First-principles data

MACE-MPA-0 (machine-learned potential) predicts that orthorhombic Fe3Mn2Ni3Pt4 (Amm2) (uniaxially strained by -1.5% along [001]) has a volume of 13.3 Å³ per atom.
GGA-PBE predicts that monoclinic O6PbSnSr2 (C2/m) has a mean electron mass of 0.43 electron masses.
GGA-PBEsol gives tetragonal KLiN2Sn (P-4m2) ((100) biaxial strain, ε = -1%) (remark: doubtful: the pseudopotential, basis or grid may have caused an error; without LO-TO splitting) a top optical phonon of 563 cm⁻¹.
GGA-PBEsol gives a nanosheet of Te2W an ionization potential of 4.75 eV.
r²SCAN gives cubic ordered Mg0.75Cd0.25Te (P-43m) a calculated band gap of 2.40 eV. In the lab, Mg0.75Cd0.25Te (alloy, F-43m) shows a band gap of 2.8 eV (film).
r²SCAN gives HfTaPd2Si4 (Pm) (-1% biaxial strain in the (100) plane) a density of states within about 0.2 eV of the Fermi level of 0.303 states/eV per atom, an energy relative to the unstrained cell of 2.402 meV/atom and a mean in-plane stress, positive in tension of -2.414 GPa.
LDA (VWN) predicts that hexagonal C2SiZr (P6_3mc) has a mean electron mass of 0.48 electron masses.
PET-OMat-S (machine-learned potential) predicts that orthorhombic Al5Cu2Ni (Pmm2) has an energy of formation of -0.18 eV per atom.
r²SCAN predicts that hexagonal CO3Rb2 (P6_3/mcm) has an energy of formation of -1.84 eV per atom. When CO3Rb2 (P21/c) is measured, the formation enthalpy is -1.9747 eV/atom (298 K).
LDA predicts that MnVSb2Br2 (Pm) (remark: doubtful: the cell isn't fully relaxed) has a net moment of 0.66 μB per atom.
PBE0@PBE predicts that monoclinic GeO2Pb (Cm) has a calculated smallest direct gap of 3.058 eV.
EAM (force field) predicts that hexagonal ordered W0.5Mo0.5Co3 (P-6m2) ((11-20) biaxial strain, ε = +0.8%) has an energy relative to the unstrained cell of -15.82 meV/atom and a mean in-plane stress, positive in tension of -2.558 GPa.